[r²SCAN] monoclinic ordered BeZn0.5Cd0.5S2 (#7), lattice parameters set to Be2ZnCdSe4 values: calculated smallest direct gap = 2.838 eV
[r2SCAN+D3(BJ)] monoclinic ordered LaPtI0.25Br0.75 (#8): average distance d_avg from I to the 3 nearest atoms = 3.317 Å, average distance d_avg from Br to the 3 nearest atoms = 3.122 Å
[SOGGA] tetragonal HfCr5Ga2 (#115): density of states within about 0.2 eV of the Fermi energy = 0.834 states/eV per atom
[r2SCAN+D4] monoclinic Sr2CaB2O6 (#12): volume per atom = 12 Å3/atom
[GGA-PBEsol] monoclinic Y5InN6 (#10): calculated band gap E_g = 0.6 eV
[GFN1-xTB (tight binding)] anti-CdI2-type Ti2O, uniaxial strain ε = +1% along [1-100] (remark: without LO-TO splitting): highest Γ-point phonon frequency = 343 1/cm
[PET-OMat-S (machine-learned potential)] chalcopyrite Ga0.5Al0.5P: Tr(κ_L)/3 at 300 K = 38.31 W m⁻¹ K⁻¹, κ_lat ⊥ c at 300 K = 39.06 W m⁻¹ K⁻¹, c-axis component of the lattice thermal conductivity tensor at 300 K = 36.82 W m⁻¹ K⁻¹, average κ_L at 300 K (isotopically pure) = 39.02 W m⁻¹ K⁻¹
[r2SCAN+D3(BJ)] cubic CaAgSb (#216): volume per atom = 26 Å3/atom; vs experimental value: CaAgSb (Pnma): volume = 24.75 Å³/atom (diffraction)
[SCAN+rVV10] tetragonal Sc4Au6CuAg (#107): density of states within about 0.4 eV of the Fermi energy = 0.315 states/eV per atom
[vdW-DF-C09] hexagonal Ru6GeSi2 (#174): volume per atom = 14 Å3/atom
[r²SCAN] cubic Pd3Si (#221), lattice parameters set to Ni3Si values: density of states within about 0.2 eV of the Fermi energy = 0.227 states/eV per atom, average Fermi velocity = 3.354 10⁵ m/s
[PET-MAD-S 1.6 (machine-learned potential)] CaMg2Au2 (I4/mmm): arithmetic mean of the Voigt and Reuss shear moduli = 17.77 GPa, polycrystalline Young's modulus (Hill) = 48.64 GPa, second-order elastic constant C11 = 71.84 GPa, second-order elastic constant C12 = 50.29 GPa, second-order elastic constant C13 = 55.02 GPa, second-order elastic constant C33 = 102.6 GPa
[LDA] trigonal Mg2SrO3 (#164): effective mass of electrons = 0.69 m0
[r²SCAN] SrN2 (I4/mmm): bulk resistivity × MFP, basal plane = 15.08 10⁻¹⁶ Ω m², ρλ along the c-axis = 7.248 10⁻¹⁶ Ω m²
[SCAN] Hf2Ti3Mn (R-3m): volume per atom = 17 Å3/atom
[PBEsol+D3(BJ)] BaLaS2F (P4/nmm) (remark: without LO-TO splitting): highest Γ-point phonon frequency = 378 1/cm
[HSE06] hexagonal CdGa (#187), lattice parameters set to MgGa values (remark: doubtful): average Fermi velocity = 13.62 10⁵ m/s
[PBEsol+SOC] trigonal ordered Hf0.8Zr0.2S1.2Se0.8 (#156): effective mass of electrons = 0.56 m0
[HSE06] MgHg2ZnTe4 (Pmm2): formation energy from the elements = -0.5 eV atom⁻¹
[r²SCAN] rhombohedral Cd3Be2S4Te (#160): effective mass of electrons = 0.22 m0
[r²SCAN] monoclinic NaLiCdO2 (#12) (remark: without LO-TO splitting): highest Γ-point phonon frequency = 559 1/cm
[r2SCAN+rVV10] PoGa2S4 (I4/m), +3.6% biaxial strain in the (001) plane: volume per atom = 25 Å3/atom
[HSE06] tetragonal Mg4La (#87): density of states within about 0.2 eV of the Fermi energy = 0.369 states/eV per atom
[CHGNet 0.3.0 (machine-learned potential)] tetragonal NaLiCdTiO4 (#82), (001)-plane biaxial strain: +3%: volume per atom = 14 Å3/atom